Within r2SCAN meta-GGA, Ca2MnIr3Si4 in P-4m2 is found to have a DOS at EF of 0.50 per eV per atom. Ca3PtZn2 in Pnma, No. 62 was studied in r2SCAN meta-GGA, where its formation energy equals -0.54 eV atom⁻¹. CrMnB in C2/m, No. 12 was studied in r2SCAN meta-GGA, where its magnetic moment equals 0.00 μ_B/atom. YSc2Rh3 in P4/mmm was studied in r2SCAN meta-GGA, where its occupation n_4d per Y atom equals 2.1, its DOS-weighted average of E − EF over occupied Y 4d states equals -2.66 eV, its occupation n_3d per Sc atom equals 1.7, its DOS-weighted average of E − EF over occupied Sc 3d states equals -2.66 eV, its occupation n_4d per Rh atom equals 8.4 and its DOS-weighted average of E − EF over occupied Rh 4d states equals -2.77 eV. V6CrSn in Pm-3 was studied in r2SCAN meta-GGA, where its V-3d N(EF) per eV per V atom equals 0.52, its Cr-3d N(EF) per eV per Cr atom equals 0.28, its Sn-5s N(EF) per eV per Sn atom equals 0.009 and its Sn-5p N(EF) per eV per Sn atom equals 0.062. Within r2SCAN meta-GGA, ScZrNiSi2 in C2/m, No. 12 is found to have an unscreened intraband plasma energy of 2.94 eV, a lowest bare plasma energy over all polarisations of 2.73 eV, a lowest plasmon energy of 17.55 eV, a percentage of solar radiation absorbed by an opaque slab of 49 %, a visible light transmission (VLT) through a 10 nm film of 26 % and a hyperbolic spectral bandwidth Δ(ħω) of 0.00 eV. Within r²SCAN+rVV10, Sr4Bi2S in I4/mmm, No. 139 is found to have an electron effective mass mn* (density of states) of 0.11 m_0, a 300 K effective density of conduction-band states NC of 9.5e+17 per cm³, an energy distance from the lowest conduction band to the next of 0.35 eV, a hole effective mass of 0.41 m_0, a density-of-states mass md* for holes of 0.63 m_0 and a Nv at room temperature of 1.3e+19 per cm³. AuScSnS3 in Pnma was studied in HSE06 hybrid DFT, where its calculated band gap equals 0.59 eV. Within r2SCAN meta-GGA, CaPd6Sn4 in P-6m2, No. 187 is found to have a calculated band gap of 0.00 eV. Within r2SCAN meta-GGA, Ti6PtC4 in Cmcm, No. 63 is found to have a L* (CIELAB colour) of 74, an a* value of 0.00, a colour coordinate b* of -1 and a CIELAB chroma of 1. C18H22CuN4O8 in P-1, No. 2 was studied in r²SCAN+rVV10, where its fully spin-polarised energy range at the top of the valence band equals 0.66 eV and its E_CBM(opposite spin) − E_CBM equals 0.34 eV. Rb2PtCl4F2 in I4/mmm, No. 139 was studied in r²SCAN+rVV10 shifted to the HSE06 gap, where its long-wavelength index of refraction equals 1.81, its ε_inf equals 3.26, its index of refraction at 589 nm equals 1.85, its Δn(λ → ∞) equals 0.187, its optical birefringence at 589 nm equals 0.224 and its Abbe no. equals 22. Within r2SCAN meta-GGA, VPt8Ga2 in C2/m is found to have an average atomic basin volume of vanadium from Bader analysis of 9.2 Å^3, an average atomic basin volume of platinum from Bader analysis of 16.9 Å^3 and an average atomic basin volume of gallium from Bader analysis of 10.2 Å^3. Within r2SCAN meta-GGA, KLu2F7 in Cmmm, No. 65 is found to have a cell volume per atom of 16.1 Å³ per atom. Within r²SCAN+rVV10, Y3RuBr3 in P21/m, No. 11 is found to have an ωp of 0.69 eV, a √⟨v_F²⟩ of 1.37 ×10⁵ m/s, a λ × ρ0 of 159 ×10⁻¹⁶ Ω m², a lowest Drude plasma frequency of 0.37 eV, an ωp,max of 0.90 eV and a product of resistivity and electron mean free path along the most favourable axis of 103 ×10⁻¹⁶ Ω m². Within r2SCAN meta-GGA, MnIrZn2 in Fm-3m, No. 225 is found to have a minimum iridium–zinc bond distance d_min of 2.61 Å and a minimum manganese–zinc bond distance d_min of 2.61 Å. Within r²SCAN+rVV10, HgP2 in P63/mmc, No. 194 is found to have an occupation n_5d per Hg atom of 10, a mean energy of the filled mercury 5d states measured from the valence band edge of -6.10 eV, an occupation n_3p per P atom of 3.3 and a mean energy of the filled phosphorus 3p states measured from the valence band edge of -4.79 eV. Within r2SCAN meta-GGA, Y3Mg3RhIr2 in P-62m, No. 189 is found to have an average atomic basin volume of yttrium from Bader analysis of 16.0 Å^3, an average atomic basin volume of magnesium from Bader analysis of 6.9 Å^3, an average atomic basin volume of rhodium from Bader analysis of 40.5 Å^3 and an average atomic basin volume of iridium from Bader analysis of 37.6 Å^3. As2O3 in P21 was studied in r²SCAN+rVV10, where its in-plane conduction-band effective mass equals 1.5 m_0, its electron effective mass mn* (density of states) equals 3.0 m_0, its 300 K effective density of conduction-band states NC equals 1.3e+20 per cm³, its energy distance from the lowest conduction band to the next equals 0.15 eV, its hole effective mass equals 1.8 m_0 and its intralayer hole effective mass equals 1.4 m_0. TaV2Si6 in C222, No. 21 was studied in r2SCAN meta-GGA, where its formation energy equals -0.44 eV atom⁻¹. Within r²SCAN+rVV10, Cs2KSbBr6 in P21/c, No. 14 is found to have a magnitude of CQ(K) of 0.620 MHz, a maximum potassium nuclear quadrupole resonance (NQR) frequency of 0.321 MHz, a Vzz at the Sb nucleus of -0.80 ×10²¹ V/m², an EFG asymmetry parameter η at the Sb site of 0.50, a magnitude of CQ(Sb) of 10.5 MHz and a maximum antimony nuclear quadrupole resonance (NQR) frequency of 3.02 MHz. Within r2SCAN meta-GGA, LaMgIr in Pnma, No. 62 is found to have a ρ × λ (worst axis) of 30.3 ×10⁻¹⁶ Ω m². Within r2SCAN meta-GGA, Ti4Ir5Ga in P4/mmm, No. 123 is found to have a N(EF) including spin-orbit coupling of 0.74 per eV per atom. Within r2SCAN meta-GGA, TaPt5 in Cmmm, No. 65 is found to have a bulk modulus B of 267 GPa. Within r²SCAN+rVV10, Ba3GaS4Br in Pnma, No. 62 is found to have a modulus of rigidity of 22.4 GPa, a Young's modulus of 57.6 GPa, a Poisson's ratio (μ) of 0.29, a density of 4.54 g/cm3, a bulk modulus of elasticity of 44.3 GPa and a universal anisotropy index (5G_V/GR + KV/KR − 6) of 0.21. SrRhGa2 in Cmcm, No. 63 was studied in r2SCAN meta-GGA, where its elastic stiffness constant C44 equals 29.3 GPa, its elastic stiffness constant C55 equals 51.8 GPa and its elastic stiffness constant C66 equals 20.2 GPa. Co2FeGa in Fm-3m, No. 225 was studied in r2SCAN meta-GGA, where its Co-3d N(EF) per eV per Co atom equals 0.44, its Fe-3d N(EF) per eV per Fe atom equals 0.13, its Ga-4s N(EF) per eV per Ga atom equals 0.031 and its Ga-4p N(EF) per eV per Ga atom equals 0.20. CaCuAl in Pnma, No. 62 was studied in r2SCAN meta-GGA, where its L* (CIELAB colour) equals 84, its a* value equals 0.00, its colour coordinate b* equals -2 and its CIELAB chroma equals 2. Sn-119 Mossbauer data on In3Ga4Sn2 in P-1, No. 2 was studied in r2SCAN meta-GGA, where its Sn isomer shift relative to CaSnO3 or SnO2 equals 2.63 mm/s, its Mössbauer quadrupole splitting of tin equals -0.45 mm/s, its Vzz at the Sn nucleus equals 5.39 ×10²¹ V/m² and its EFG asymmetry parameter η at the Sn site equals 0.30. Sc2TaIr9 in P4/mmm, No. 123 was studied in r2SCAN meta-GGA, where its DOS at EF equals 0.92 per eV per atom. Ca2Rh2Zn in Immm, No. 71 was studied in r2SCAN meta-GGA, where its elastic stiffness constant C44 equals 22.5 GPa, its elastic stiffness constant C55 equals 30.9 GPa and its elastic stiffness constant C66 equals 42.2 GPa. Li7Sn2 in Cmmm, No. 65 was studied in r2SCAN meta-GGA, where its cell volume per atom equals 17.7 Å³ per atom. In the lab, it shows a volume of 17.84 Å³/atom (diffraction).